{"compound": "Hf3Rh2AuAl3", "space_group": "P-62m, #189", "method": "SevenNet-0 (machine-learned potential)", "remark": "doubtful: it relaxed to a cell whose proportions differ from the given one's by over 8%", "bulk modulus B_0 [GPa]": 155}
{"compound": "α-N", "space_group": "Pa-3", "measured": "N2 (Pa-3): optical gap 8.5 eV (film, 6 K, VUV absorption)", "method": "DFT-LDA", "remark": "doubtful: the result may owe much to the strain of another method's geometry", "calculated direct band gap [eV]": 7.159}
{"compound": "Li3SbO4", "space_group": "P-43n, #218", "method": "DFT-LDA", "remark": "doubtful: it includes the strain energy of another functional's geometry", "ΔH_f [eV/atom]": -1.91}
{"compound": "CaInSn", "space_group": "P63/mmc, #194", "method": "r2SCAN-L", "calculated band-gap energy [eV]": 0.00}
{"compound": "Ti2W3Ni", "space_group": "C2, #5", "system": "at p = 6 GPa", "method": "hybrid DFT (HSE06)", "mean density of states in a window of roughly ±0.2 eV centred on E_F [states/eV per atom]": 0.517}
{"compound": "KAg2AsCl6", "space_group": "R-3, #148", "method": "DFT (PBEsol)", "volume [Å3/atom]": 27.9}
{"compound": "rocksalt GaP", "space_group": "Fm-3m, #225", "method": "DFT (r2SCAN)", "mean density of states in a window of roughly ±0.2 eV centred on E_F [states/eV per atom]": 0.508, "average v_F [10⁵ m/s]": 8.078}
{"compound": "CdFeC2O6", "space_group": "R-3, #148", "system": "ferromagnetic configuration", "method": "DFT (PBEsol)", "ΔH_f [eV/atom]": -1.31}
{"compound": "Cd3Zn2Se5", "space_group": "I-4m2, #119", "method": "DFT (PBEsol)", "Voigt–Reuss–Hill shear modulus [GPa]": 19.28, "Young's modulus E in the Hill approximation [GPa]": 51.96, "C11 [GPa]": 87.36, "C12 [GPa]": 32.46, "C13 [GPa]": 49.49}
{"compound": "In2Al4N5Sb", "space_group": "P3m1, #156", "method": "DFT (r2SCAN)", "mean density of states in a window of roughly ±0.4 eV centred on E_F [states/eV per atom]": 0.105}
{"compound": "CoPdNi4", "space_group": "Pm, #6", "method": "DFT (PBEsol)", "ΔH_f [eV/atom]": 0.05}
{"compound": "MoPt4Ni3", "space_group": "I4/mmm, #139", "method": "EAM (force field)", "bulk modulus B_0 [GPa]": 208}
{"compound": "LiIn3As2S2", "space_group": "P-4m2", "method": "DFT (PBEsol)", "hole effective mass (harmonic mean over directions) [m0]": 0.128, "Voigt–Reuss–Hill shear modulus [GPa]": 21.17, "Young's modulus E in the Hill approximation [GPa]": 55.04, "C11 [GPa]": 92.23, "C12 [GPa]": 24.12}
{"compound": "K2PdTe2", "space_group": "Cmc21", "method": "DFT (PBEsol)", "photon energy at which the absorption coefficient reaches 10 μm⁻¹ [eV]": 1.458, "n(589 nm)": 1.900, "n(193 nm)": 1.389, "Im(ñ) at 193 nm": 1.304}
{"compound": "CaTiCl6", "space_group": "R-3m", "method": "PET-MAD-S 1.6 (machine-learned potential)", "volume [Å3/atom]": 34.7}
{"compound": "TaW2", "space_group": "P63/mmc, #194", "method": "DFT (PBEsol)", "mean density of states in a window of roughly ±0.4 eV centred on E_F [states/eV per atom]": 0.819, "Voigt–Reuss–Hill shear modulus [GPa]": 81.46, "Young's modulus E in the Hill approximation [GPa]": 222.0, "C11 [GPa]": 404.6, "C12 [GPa]": 199.7, "C13 [GPa]": 213.8}